Computed values

compound, space group, case, theory, remark, result, experiment
CuGeSb2S5, P3m1, -, rev-vdW-DF2, -, volume 20.7 Å3/atom, -
Co5N8, F-43m, on the lattice of Co5O8, DFT-PBEsol, -, computed energy band gap 0.00 eV, -
hexagonal Pd₂Co₂GeSi, P6̄m2, -, BLYP, not the ground state, density of states N(E) averaged over approximately E_F ± 0.2 eV 0.765 states/eV per atom; spin polarization near E_F -26.39 %; maximum local spin moment 0.780 Bohr magnetons, -
monoclinic InGa₅N₆, Cm, -, GFN1-xTB (tight binding), -, volume 13.6 Å3/atom, -
monoclinic Ni₂GeSi, P2₁/m, +1.6% isotropic strain within the (100) plane, MACE-MPA-0 (machine-learned potential), -, volume 13.1 Å3/atom, -
cadmoselite (CdSe), -, uniaxial [0001] strain of -1%, rev-vdW-DF2, without LO-TO splitting, top zone-centre optical mode 181 1/cm, -
rock-salt PbTe, Fm-3m, -, DFT-r2SCAN, -, computed energy band gap 1.04 eV, "band gap 0.32 eV (rock salt, 300 K, earlier experiment)"
monoclinic Cu₂Tl₂SSe₃, C2, -, PET-OMat-S (machine-learned potential), -, bulk modulus B 49 GPa, -
TaWIr2, P4/mmm, -, MACE-MPA-0 (machine-learned potential), without LO-TO splitting, top zone-centre optical mode 172 1/cm, -
trigonal InGa₂PAs₂, P3m1, uniaxial [11̄00] strain of -2.4%, CHGNet 0.3.0 (machine-learned potential), -, strain energy 1.587 meV per atom; tension-positive uniaxial stress -0.843 GPa, -
hexagonal MoReS₄, P6̄m2, -, r2SCAN+rVV10, -, density of states N(E) averaged over approximately E_F ± 0.2 eV 0.386 states/eV per atom; spin polarization near E_F 62.85 %; maximum local spin moment 0.798 Bohr magnetons, -
SnSi3C2Ge2, Cm, -, LAK, doubtful: it includes the strain energy of another functional's geometry, formation energy from the elements 0.46 eV per atom, -
Ge2SiN4, P21/m, -1.5% biaxial strain in the (001) plane, DFT-PBE, doubtful, strain energy 6.575 meV per atom, -
tetragonal Pb₂SSe, P4/mmm, -, DFT-PBEsol, -, arithmetic mean of the Voigt and Reuss shear moduli 31.52 GPa; aggregate Young's modulus Y (VRH) 79.79 GPa; energy difference ΔE with respect to the C2/m phase 6.75 meV per atom; ν_VRH 0.266; v_L (polycrystal) 3.504 km s⁻¹; transverse sound velocity v_t of the polycrystalline aggregate 1.979 km s⁻¹, -
rhombohedral BaBi₂HfO₆, R32, -, DFT-PBEsol, -, ρ_calc 8.337 g/cm3; mean nearest-neighbor separation 2.145 angstrom; a 6.166 angstrom; unit-cell parameter c 15.06 angstrom; ⟨d⟩ from the Bi site to its 6 NNs 2.352 angstrom, -
HfScN2, P4/nmm, -, DFT-PBE, -, formation energy from the elements -1.84 eV per atom, -